Computed values

[WC] PdPt5Cu2 in I4/mmm: density of states within about 0.2 eV of the Fermi level = 0.881 states/eV per atom
[DFT-HSE06] LaZn2Ge2 in C2/m (remark: doubtful: it includes the strain energy of another functional's geometry): energy of formation = -0.5 eV per atom
[DFT-PBEsol] HfRh4Zn2Si in P4/mmm: lowest optical phonon at the zone centre (negative if imaginary) = 105.9 cm⁻¹, resistivity from phonons at 300 K (in the basal plane) = 16.06 μΩ cm, resistivity from phonons at 300 K (along c) = 15.13 μΩ cm, electron-phonon coupling constant λ = 0.200, electrons' mean free path at 300 K = 21.20 nm
[PET-OMat-S (machine-learned potential)] CuNiGe3O8 in Cm, -2.25% (100) biaxial strain: lowest optical phonon at the zone centre (negative if imaginary) = 138.6 cm⁻¹
[DFT-HSE06] ZrNb2CN2 in I4mm: theoretical band gap = 0.0 eV
[spline MEAM (force field)] open-framework Si (Si24) in Cmcm, +1.6% uniaxial strain along [010], other dimensions held (remark: without LO-TO splitting): top optical phonon = 559 cm⁻¹ [experiment: unstrained Si (Fd-3m): highest zone-centre phonon = 520.9 cm⁻¹ (Raman)]
[DFT-PBEsol] CaCuAg in Imma: lowest optical phonon at the zone centre (negative if imaginary) = 67.80 cm⁻¹, electrons' mean free path at 300 K = 8.034 nm
[DFT-PBEsol] GaSbSSe3 in P1: transverse speed of sound in a polycrystal = 1.379 km/s, elastic Debye temperature = 151.8 K
[DFT-PBEsol] Ga4Al2PSb5 in P3m1: lowest optical phonon at the zone centre (negative if imaginary) = 29.47 cm⁻¹
[HISS+SOC] In3Ga3P4Sb2 in P3m1, under +1.5% shear between [11-20] and [1-100] (remark: doubtful: so small a gap may close between the k-points): theoretical band gap = 0.0 eV
[DFT-r2SCAN] MgGaNO in Pca2_1 (remark: without LO-TO splitting): top optical phonon = 708 cm⁻¹
[DFT-HSE06] TaRhNi4 in F-43m, -0.75% biaxial strain in the (001) plane: volume = 12 Å³ per atom
[DFT-PBEsol] Ca4SSe3 in Cmmm (remark: without LO-TO splitting): top optical phonon = 266 cm⁻¹
[DFT-r2SCAN] InAl2P2Sb in P3m1: density of states within about 0.2 eV of the Fermi level = 0.063 states/eV per atom
[PBEsol+SOC] Y2B in R-3m: density of states within about 0.2 eV of the Fermi level = 1.764 states/eV per atom
[r2SCAN0] chalcopyrite MgSiN2: theoretical band gap = 5.8 eV [experiment: MgSiN2 (Pna21): band gap = 5.6 eV (X-ray emission and absorption)]
[r2SCAN+D3(BJ)-ATM] K2NaBi in P6_3/mmc, ε_biax = -3% in the (0001) plane, all other strains zero: energy relative to the unstrained cell = 9.640 meV/atom, mean in-plane stress, positive in tension = -1.441 GPa
[r2SCAN+D3(BJ)-ATM] Zr3TiO8 in P-43m: volume = 11 Å³ per atom
[DFT-r2SCAN] Sr2CuZn in R3m, +3.6% uniaxial deformation along [11-20]: lowest optical phonon at the zone centre (negative if imaginary) = 63.58 cm⁻¹
[DFT (LDA)] CsInRuH6 in P312: volume = 14 Å³ per atom
[PET-OMAD-S (machine-learned potential)] Zn2SnSiAs4 in I-42m, ε_biax = +1.6% in the (001) plane, all other strains zero: energy relative to the unstrained cell = 5.130 meV/atom, mean in-plane stress, positive in tension = 2.136 GPa
[DFT-HSE06] Zn4SeS2Te in Cm, +1.2% uniaxial strain along [100]: longest distance from Se to its first shell of neighbours = 2.531 Å, mean transverse strain = -0.357 %
[DFT-PBEsol] RuB in P-6m2, ε_biax = +2% in the (10-10) plane, all other strains zero (remark: without LO-TO splitting): top optical phonon = 516 cm⁻¹
[DFT-HSE06] TiCoSb in P4/nmm: bulk modulus = 156 GPa